Calculated properties

According to PBE, W2CO in Cc (at 6 GPa) has a volume per atom of 10.5 Å3/atom.
At the PBE level, PbHfBa2O6 in P4/mmm, #123 (uniaxial [001] strain of +1.2%) shows a volume per atom of 15.7 Å3/atom.
At the SevenNet-0 (machine-learned potential) level, AlGaIn2As4 in R3m, #160 (uniaxial [0001] strain of -0.75%) shows a volume per atom of 26.5 Å3/atom.
At the PBEsol level, Al2GaIn3N6 in Cm, #8 (uniaxial [100] strain of -2%) shows a volume per atom of 12.9 Å3/atom.
According to PBE, niobia (Nb2O5) in P2/m, #10 (uniaxial [010] strain of -2%) has a volume per atom of 14.1 Å3/atom. Experimentally, unstrained Nb2O5 (C2/c) has a volume of 11.91 Å³/atom (diffraction).
According to r2SCAN+rVV10, MoWS2Se2 in P-6m2, #187 has a volume per atom of 19.3 Å3/atom.
At the PBE level, Al3Rh in Pm-3m, #221 (uniaxial [111] strain of +2%) shows a volume per atom of 14.6 Å3/atom.
At the r2SCAN level, L12 Au3Pd in Pm-3m, #221 shows a volume per atom of 16.8 Å3/atom.
According to MACE-MPA-0+D3(BJ) (machine-learned potential), indium selenobromide (InSeBr) in Pnma, #62 has a volume per atom of 30.5 Å3/atom.
According to PET-OMat-S (machine-learned potential), B3Al3N5P in P3m1, #156 has a volume per atom of 9.3 Å3/atom.
According to r2SCAN, ZnHgSe2 in P3m1, #156 ((0001) plane strained biaxially by -1%) has a volume per atom of 25.8 Å3/atom.
According to rSCAN, ScYN2 in P4/mmm, #123 has a volume per atom of 13.1 Å3/atom.
At the MACE-MPA-0 (machine-learned potential) level, Cd2Mg in C2/m, #12 ((001) plane strained biaxially by -1%) shows a volume per atom of 21.6 Å3/atom.
At the PBEsol level, perovskite MgGeO3 in Pnma shows a volume per atom of 9.3 Å3/atom. Measurements on MgGeO3 (C2/c) find a volume of 10.88 Å³/atom (293 K, diffraction).
According to PET-OMat-S (machine-learned potential), GeSi3O8 in P2/m (-1% biaxial strain in the (001) plane) has a volume per atom of 8.4 Å3/atom.
According to PBE, Y6Mn7Al16 in I4/mmm has a volume per atom of 17.7 Å3/atom.
At the CHGNet 0.3.0+D3(BJ) (machine-learned potential) level, sodium ferrite (NaFeO2) in C2/m, #12 ((001) plane strained biaxially by -1%) (remark: doubtful) shows a volume per atom of 10.4 Å3/atom. Experimentally, unstrained NaFeO2 (Pna21) has a volume of 13.60 Å³/atom (diffraction).
According to GFN1-xTB (tight binding), Ge5Si3 in P3m1, #156 has a volume per atom of 23.3 Å3/atom.
At the PBE+D3 level, Ga2PAs in P3m1 shows a volume per atom of 22.3 Å3/atom.
According to GFN1-xTB (tight binding), Ni3RuSi4 in Pm, #6 has a volume per atom of 14.1 Å3/atom.
According to rVV10, PtOSe in P3m1, #156 has a volume per atom of 15.8 Å3/atom.
At the PBE+U level, Ga6Ir7Gd4 in Im-3m, #229 shows a volume per atom of 17.9 Å3/atom.
According to PBE, Ga2Co2La3 in Pbcm, #57 has a volume per atom of 22.4 Å3/atom.
According to PET-OMat-S+D3(BJ) (machine-learned potential), Al2Ge4O11 in P-1, #2 (uniaxial [010] strain of -1%) has a volume per atom of 13.9 Å3/atom.